{"formula": "ZnMgCdTe3", "sg": "Cm, No. 8", "xc": "DFT (PBEsol)", "mean distance from Mg to its 4 nearest neighbours [Å]": 2.781}
{"formula": "ZrHf3O8", "sg": "P1, No. 1", "xc": "vdW-DF", "electron effective mass [electron masses]": 1.48}
{"formula": "HfRhPtAu", "sg": "Pmmm", "xc": "DFT (PBEsol)", "density of states within about 0.2 eV of the Fermi level [states/eV per atom]": 0.087, "shear modulus (Hill average) [GPa]": 109.5, "Young's modulus (Hill average) [GPa]": 283.7, "Poisson's ratio (Hill average)": 0.296, "longitudinal speed of sound in a polycrystal [km/s]": 4.634, "transverse speed of sound in a polycrystal [km/s]": 2.495}
{"formula": "HfZrTiS6", "sg": "P3m1", "xc": "r2SCAN+D3(BJ)", "formation energy [eV per atom]": -1.76}
{"formula": "CrTiZr2Hf4N4", "sg": "Imm2, No. 44", "xc": "HISS", "density of states within about 0.4 eV of the Fermi level [states/eV per atom]": 0.327, "spin polarisation near the Fermi level [%]": 19.05, "largest spin moment on one atom [μB]": 3.136}
{"formula": "Al2AgCuC2O2Cl8", "sg": "P1, No. 1", "xc": "HSE06+D3(BJ)", "calculated band gap [eV]": 5.44}
{"formula": "Ti3TaRu4", "sg": "P4/mmm", "xc": "DFT (PBEsol)", "density of states within about 0.2 eV of the Fermi level [states/eV per atom]": 0.453}
{"formula": "AuCNS", "sg": "R3m, No. 160", "xc": "HSE06 hybrid DFT", "formation energy [eV per atom]": 0.42}
{"formula": "TlGaPBi", "sg": "Cc, No. 9", "xc": "r2SCAN+D3(BJ)", "formation energy [eV per atom]": 0.01}
{"formula": "Ca4TeSIBr", "sg": "P2/m, No. 10", "xc": "optPBE-vdW", "formation energy [eV per atom]": -1.70}
{"formula": "La2Br4ICl", "sg": "Amm2, No. 38", "case": "[010]–[100] shear strain: +1.2%", "xc": "r2SCAN meta-GGA", "static dielectric constant": 8.7}
{"formula": "Pd4Nb", "sg": "I4/m, No. 87", "case": "under biaxial strain of -1.5% in the (001) plane, other dimensions fixed", "xc": "r2SCAN meta-GGA", "mean distance to the nearest neighbour [Å]": 2.737, "shortest distance from Nb to its first shell of neighbours [Å]": 2.737, "longest distance from Nb to its first shell of neighbours [Å]": 2.778}
{"formula": "Rb5CsCl2Br4", "sg": "C2/m, No. 12", "xc": "DFT (PBEsol)", "volume [Å³ per atom]": 39.3}
{"formula": "SnVO4", "sg": "Cmmm, No. 65", "xc": "PBE0", "volume [Å³ per atom]": 10.8}
{"formula": "rhombohedral LaFeO3", "sg": "R-3c", "xc": "CHGNet 0.3.0 (machine-learned potential)", "volume [Å³ per atom]": 12.5, "experimental value": "LaFeO3 (Pnma): volume = 12.14 Å³/atom (275 K, diffraction)"}
{"formula": "NbHf3C4", "sg": "Pm-3m, No. 221", "xc": "DFT-LDA", "calculated band gap [eV]": 0.00}